First-principles data

Formula & Symmetry & Case & Theory & Remark & Result & lab value \\
\hline
TiSi & Cmmm & - & rSCAN & - & density of states within about 0.2 eV of the Fermi level 0.543 states/eV per atom & - \\
NbSe₂ & - & 2D sheet & rSCAN & - & density of states within about 0.2 eV of the Fermi level 0.854 states/eV per atom & - \\
Ru₃VZr₂Si₃ & Amm2 & +5.4% shear strain between [100] and [010] & PBE & - & density of states within about 0.2 eV of the Fermi level 0.622 states/eV per atom; spin polarisation near the Fermi level 21.80 %; energy relative to the unstrained cell 16.89 meV/atom; shear stress 6.545 GPa & - \\
rock-salt YTe & Fm3̄m & - & PBEsol & - & density of states within about 0.2 eV of the Fermi level 0.540 states/eV per atom; mean Fermi velocity 8.349 10⁵ m/s & - \\
CoMgPCl & I4̄m2 & - & WC & not the ground state; doubtful & density of states within about 0.2 eV of the Fermi level 0.521 states/eV per atom; spin polarisation near the Fermi level -22.25 % & - \\
FeCo2Ni & R-3m & - & revPBE & - & density of states within about 0.2 eV of the Fermi level 1.146 states/eV per atom; mean Fermi velocity 2.638 10⁵ m/s; spin polarisation near the Fermi level -71.97 %; largest spin moment on one atom 2.495 μB & - \\
WNbS₄ & Cm & +2% biaxial strain in the (100) plane & GFN1-xTB (tight binding) & - & density of states within about 0.2 eV of the Fermi level 0.831 states/eV per atom; mean in-plane stress, positive in tension 3.315 GPa & - \\
Co₃La₂ & Cmce & +2.4% uniaxial strain along [001] & optB88-vdW & - & density of states within about 0.2 eV of the Fermi level 0.895 states/eV per atom; spin polarisation near the Fermi level -28.62 %; largest spin moment on one atom 0.735 μB & unstrained Co3La2 (Cmce): ordered moment 0.35 μB (powder, for Co, neutron diffraction) \\